DFT results

We ran r2SCANh on CsXeF<sub>2</sub>(BF<sub>4</sub>) in P3m1, No. 156 and found that its formation energy is -2.32 eV/atom.
We ran DFT (PBE) on Na4EuSi2S6 in C2/m and found that its formation energy is -1.20 eV/atom.
When CrMnRuAl in F-43m is calculated with r2SCAN meta-GGA, the formation energy is -0.37 eV/atom.
We ran rev-vdW-DF2 on zirconium titanium bromide (ZrTiBr) in P-3m1, No. 164 and found that its formation energy is -0.53 eV/atom.
When lead cadmium selenide (PbCdSe<sub>2</sub>) in R-3m, No. 166 is calculated with r2SCAN+rVV10, the formation energy is -0.66 eV/atom.
When strontium manganese fluoride (Sr<sub>7</sub>Mn<sub>3</sub>F<sub>20</sub>) in R-3m, No. 166 is calculated with r2SCAN+U, the formation energy is -3.83 eV/atom.
When yttrium nickel boride (YNiB) in P6<sub>3</sub>/mmc, No. 194 is calculated with DFT (PBE), the formation energy is -0.39 eV/atom.
When potassium cobalt iron oxide (K<sub>2</sub>CoFeO<sub>4</sub>) in Pc, No. 7 is calculated with r2SCAN+U, the formation energy is -1.59 eV/atom.
We ran r2SCAN+rVV10 on PbTaO4 in I-42d and found that its formation energy is -2.03 eV/atom.
When magnesium cobalt germanide (MgCoGe<sub>2</sub>) in Pnma, No. 62 is calculated with r2SCAN meta-GGA, the formation energy is -0.04 eV/atom.
When lutetium nickel silicide (Lu<sub>6</sub>Ni<sub>16</sub>Si<sub>7</sub>) in Fm-3m, No. 225 is calculated with r2SCAN meta-GGA, the formation energy is -0.72 eV/atom.
When potassium magnesium beryllium fluoride (KMgBe<sub>3</sub>F<sub>9</sub>) in P6<sub>3</sub>, No. 173 is calculated with r2SCAN0, the formation energy is -3.64 eV/atom.
When hexagonal La<sub>2</sub>O<sub>2</sub>S in P-3m1, No. 164 is calculated with r2SCAN meta-GGA, the formation energy is -3.46 eV/atom. In experiments on it, the formation enthalpy is -1724 kJ/mol (powder, average of compiled experimental values).
We ran r2SCAN meta-GGA on intermetallic ZrTi<sub>2</sub>Zn<sub>2</sub> in I4/mmm, No. 139 and found that its formation energy is -0.23 eV/atom.
We ran r2SCAN+rVV10 on thallium copper mercury selenide (TlCuHgSe<sub>2</sub>) in I-4m2, No. 119 and found that its formation energy is -0.20 eV/atom.
We ran DFT (PBE) on titanium chloride (TiCl<sub>3</sub>) in Pnma, No. 62 and found that its formation energy is -1.49 eV/atom. As measured, TiCl3 (phase not stated) has a formation enthalpy of -721.7 kJ/mol (298.15 K).
We ran r2SCAN meta-GGA on SrRh6Tl4 in P-6m2 and found that its formation energy is 0.08 eV/atom.
When U2CrMn3 in Ama2 is calculated with DFT (PBE), the formation energy is 0.01 eV/atom.
When LiCo(CO<sub>3</sub>)<sub>2</sub> in R-3, No. 148 is calculated with r2SCAN+U, the formation energy is -1.61 eV/atom.
When CsNbI<sub>4</sub>Cl<sub>2</sub> in Cm, No. 8 is calculated with HSEsol, the formation energy is -1.07 eV/atom.
We ran r2SCAN+U on SrLa3ZnNiO8 in P4mm and found that its formation energy is -2.90 eV/atom.
When Cs<sub>2</sub>Cr<sub>2</sub>Br<sub>5</sub>Cl in Cmmm, No. 65 is calculated with r2SCAN+U+rVV10, the formation energy is -1.49 eV/atom.
When intermetallic Gd<sub>5</sub>Ni<sub>3</sub> in P6<sub>3</sub>/mcm, No. 193 is calculated with DFT (PBE), the formation energy is -0.26 eV/atom.
When cesium cobalt sulfide (Cs<sub>3</sub>CoS<sub>3</sub>) in C2/m, No. 12 is calculated with DFT (PBEsol), the formation energy is -0.86 eV/atom.